DFT results

crystal  space group  case  theory  result  expt.
Li2HgPb  P4/mmm  -  r2SCAN+rVV10  volume 19.6 Å³ per atom  -
K2NiP2  Cmcm  -  r2SCAN+rVV10  net moment 0.00 μB per atom  -
RbTlS  P3m1  -  r2SCAN, of the electrons alone  refractive index 2.247  -
LiLuMgN2  P3m1  -  r²SCAN  volume 11.4 Å³ per atom  -
Sr3Ga2ON2  I4/mmm  -  r²SCAN  volume 18.3 Å³ per atom  -
BaSb2O6  P-31m  -  r2SCAN+rVV10  static permittivity 9.1  -
HgBeGeSe4  I-4  -  r2SCAN+rVV10  calculated band gap 1.26 eV  -
half-Heusler LiCdP  F-43m  -  GGA-PBEsol  volume 18.3 Å³ per atom  -
SrCdBi2  I4/mmm  -  r²SCAN  share of sunlight that a flat surface absorbs 49 %; plasmonic quality −ε1/ε2 at 250 nm 0.88; reflectance at 250 nm 59 %; transmittance of daylight through a film 10 nm thick 25 %; contrast of the reflectance between polarisations at 250 nm 7 points  -
PbBiO2Cl  P4/mmm  -  r²SCAN  volume 19.6 Å³ per atom  PbBiO2Cl (Cmcm): volume 19.49 Å³/atom (diffraction)
Sr4NiAu  Pmc21  wavelength: 633, thickness: 10  GGA-PBEsol  redness a* 3; yellowness b* -1; chroma C* 3; share of sunlight that a flat surface absorbs 40 %; transmittance of daylight through a film 10 nm thick 44 %; width of the hyperbolic range of photon energy 0.00 eV  -
PdAg2H2  P-3m1  -  r²SCAN  net moment 0.00 μB per atom  -
KMn2AuP2  I4mm  -  r2SCAN+rVV10  energy of formation -0.57 eV per atom  -
In3AsSe3  P63mc  -  r2SCAN+rVV10, averaged at 300 K  mean hole mass 0.74 mₑ  -
Na3HoCl6  R3  -  r²SCAN  static permittivity 5.9  -
Sc2CF2  P-3m1  -  r²SCAN  volume 12.6 Å³ per atom  -
La8Pt  Fm-3m  -  r²SCAN  largest atomic moment 0.15 μB; magnetisation 0.07 T; size of the spin polarisation at Fermi level 21 %; lead of parallel spins over the best other order 9 meV per magnetic atom  -
Zn2SeIBr  C222  -  HSE06+D3  calculated least direct gap 3.33 eV; density 4.95 g/cm³; energy above competing phases 8 meV/atom  -
IrSbS  Pmn21  -  HSE06  calculated least direct gap 2.41 eV  -
ScMgIr2  Fm-3m  -  phonons alone in PBEsol, at 300 K, with spin-orbit coupling  phonon-limited resistivity at 300 K, with spin-orbit coupling 5.41 μΩ cm; mean free path of electrons at 300 K, with spin-orbit coupling 17.6 nm  -
SrPb(TeO3)2  P1  -  r²SCAN  energy of formation -1.63 eV per atom  -
NaGaAs  P4/nmm  -  r²SCAN  net moment 0.00 μB per atom  -
scheelite YPO4  -  temperature: 600  Boltzmann equation in PET-MAD (on a structure that the potential relaxed and DFT didn't)  free path beyond which half of the heat is carried at 600 K by the Boltzmann equation in a learned potential 8.2 nm  -
AgCuS  Cmcm  -  r2SCAN+rVV10  density 6.35 g/cm³; energy above competing phases 30 meV/atom; cohesive energy 3.62 eV/atom  density 6.33 g/cm³ (stromeyerite, calculated from X-ray cell)